Simulation summary

- AgKTa<sub>2</sub>S<sub>6</sub> (Cmmm): DFT (PBEsol) E<sub>f</sub> -0.7 eV per atom
- Na3BrI2 (P-3m1), +1% biaxial strain in the (0001) plane: DFT (PBE) total (electronic + ionic) dielectric constant 8
- K5NaS3 (P-62m): DFT (PBE) (remark: doubtful) orientationally averaged effective hole mass (harmonic average) 0.919 mₑ
- InAlO3 (R32), -1.5% biaxial strain in the (11-20) plane: HSE06@PBE theoretical energy band gap 4.0 eV
- TiRuTe (F-43m): r2SCAN meta-GGA bulk modulus K 158 GPa
- Ti3W3Al2C4 (P3m1): DFT (PBE) E<sub>f</sub> -0.4 eV per atom
- MoSeTe (P-3m1), (0001)-plane biaxial strain: -2.4%: rev-vdW-DF2 orientationally averaged effective hole mass (harmonic average) 2.281 mₑ, total energy per atom referenced to zero strain 15.86 meV atom⁻¹, average in-plane stress (tensile positive) -4.701 GPa
- FeCo<sub>2</sub> (R3m), (10-10)-plane biaxial strain: +3%: DFT (PBEsol) (remark: doubtful) spin polarization P close to the Fermi level -45.46 %, total energy per atom referenced to zero strain 19.35 meV atom⁻¹
- MoSTe (R3m), under 1 GPa pressure: PET-OMAD-S+D3(BJ) (machine-learned potential) lowest Γ-point phonon frequency excluding acoustic modes (imaginary reported as negative) 168.2 1/cm
- TiSSe, sheet: DFT (PBEsol) (remark: without LO-TO splitting) ω<sub>max</sub>(Γ) 370 1/cm
- vacancy-ordered double perovskite Cs2SnCl6 (Fm-3m), -1% biaxial strain in the (001) plane: PET-OMAD-S+D3(BJ) (machine-learned potential) (remark: without LO-TO splitting) ω<sub>max</sub>(Γ) 302 1/cm [measured: unstrained Cs2SnCl6 (vacancy-ordered double perovskite, Fm-3m): highest zone-centre phonon 308 cm⁻¹ (powder, Raman spectroscopy)]
- Ga<sub>2</sub>AlP<sub>3</sub> (Cc): DFT (PBEsol) E − E(Imm2 ordering) -0.033 meV atom⁻¹
- Bi<sub>3</sub>InN<sub>4</sub> (Pm-3m): LAK cell volume per atom 16 Å^3/atom
- Sr2HfRuO6 (I4/m), [100] axis strained uniaxially by +1.6%: RPBE average DOS within approximately ±0.2 eV of the Fermi level 0.292 states/eV per atom, spin polarization P close to the Fermi level -99.38 %, maximum spin magnetic moment on a single atom 1.376 Bohr magnetons, total energy per atom referenced to zero strain 2.003 meV atom⁻¹, uniaxial normal stress (compression negative) 3.009 GPa
- ordered GeS<sub>0.75</sub>Se<sub>1.25</sub> (C2), (001)-plane biaxial strain: -1%: DFT (PBE) cell volume per atom 28 Å^3/atom
- palmierite-type Sr<sub>3</sub>P<sub>2</sub>O<sub>8</sub>: DFT (PBEsol) orientationally averaged effective hole mass (harmonic average) 1.963 mₑ
- AgTaO3 (R-3c): r2SCAN meta-GGA CBM effective mass 0.47 mₑ
- alpha-iron, +2.4% [001] uniaxial strain, lateral dimensions fixed: DFT-LDA average DOS within approximately ±0.2 eV of the Fermi level 0.986 states/eV per atom, Fermi-surface average of v<sub>F</sub> 4.000 10⁵ m/s, spin polarization P close to the Fermi level 44.85 %, maximum spin magnetic moment on a single atom 2.150 Bohr magnetons [measured: unstrained Fe (α, Im-3m): ordered moment 2.175 μB (for Fe, 300 K, spin moment)]
- Tl<sub>2</sub>CdSe<sub>2</sub>O<sub>6</sub> (R-3m): DFT (PBE) E<sub>f</sub> -0.9 eV per atom
- cubic perovskite lanthanum aluminate, uniaxial strain ε = -2% along [110]: PET-OMAD-S (machine-learned potential) total energy per atom referenced to zero strain 4.907 meV atom⁻¹, uniaxial normal stress (compression negative) -7.423 GPa
- ordered Cd<sub>0.8</sub>Zn<sub>0.2</sub>Te (Cm), (001)-plane biaxial strain: -0.5%: MACE-MPA-0 (machine-learned potential) cell volume per atom 35 Å^3/atom
- ordered Hf<sub>0.5</sub>Ti<sub>0.5</sub>N (P4/mmm): DFT-LDA cell volume per atom 10 Å^3/atom
- Fe<sub>2</sub>Pt<sub>2</sub>PdNi (Cm): DFT (PBE) net spin moment 1.3 Bohr magnetons per atom
- PbSi<sub>2</sub>N<sub>4</sub> (Imma): GFN1-xTB (tight binding) cell volume per atom 11 Å^3/atom